DFT results

FeGdO₃ perovskite | PBE+D3 | calculated Eg (direct): 0.57 eV; vs measured: band gap 2.21 eV (powder, UV-vis absorption)
orthorhombic Bi₂Sr₂O₅ in Pnma, r2SCAN-optimized structure | G₀W₀@r²SCAN | calculated bandgap energy: 4.01 eV
chalcopyrite MnGeAs₂ | revPBE+D3 | a-axis length: 5.729 Å | c lattice constant: 10.812 Å
perovskite CoKF₃ | r2SCAN meta-GGA | formation energy per atom: -2.62 eV atom⁻¹
monoclinic CrS in C2/c | r²SCAN0 | a-axis length: 3.914 Å | length of lattice vector b: 5.942 Å | c lattice constant: 6.219 Å | lattice parameter β: 103.41 degrees
trigonal MnBr₂ in P3̄m1 | r²SCAN+rVV10 | a-axis length: 3.831 Å | c lattice constant: 6.246 Å; vs measured: a = 3.869 Å (CdI2 type)
L12 Pt₃Cr | HSE06 hybrid DFT | volume: 14.9 Å^3/atom; vs measured: volume 14.52 Å³/atom (diffraction)
β-GaS in P6₃/mmc | r²SCAN0 | ε∞: 5.16; vs measured: electronic permittivity 6.7 (hexagonal, in the basal plane)
rhombohedral Th₃N₄ in R3̄m | OFR2 | formation energy per atom: -1.78 eV atom⁻¹; vs measured: formation enthalpy -1300 kJ/mol (298 K)
tetragonal Ti₂Sm₂O₅S₂ in I4/mmm | DFT-LDA | formation energy per atom: -3.18 eV atom⁻¹
nine-layer rhombohedral RuBaO₃ | HSEsol (remark: the highest of several in any direction) | ωLO(Γ): 788 cm^-1
cubic V₃Si | vdW-DF3-opt2 | net spin moment: 0.00 Bohr magnetons per atom
hexagonal TiBaSi₃O₉ in P6̄c2 | HSE06 hybrid DFT | calculated Eg (direct): 5.10 eV
pyrite-type OsSe₂ | B3LYP | volume: 18.5 Å^3/atom; vs measured: volume 17.52 Å³/atom (diffraction)
paraelectric SbSI in Pnma | OFR2 | elastic stiffness constant C33: 24.5 GPa | elastic stiffness constant C44: 18.8 GPa | elastic stiffness constant C66: 8.3 GPa
C14 Os₂Sc | rev-vdW-DF2 | formation energy per atom: -0.38 eV atom⁻¹